First-principles data

Within HSE06, BaSnO$_{3}$ (space group R$\bar{3}$) is found to have a volume of 16.1 Å³ per atom. As measured, BaSnO3 (Pm-3m) has a volume of 13.87 Å³/atom (diffraction).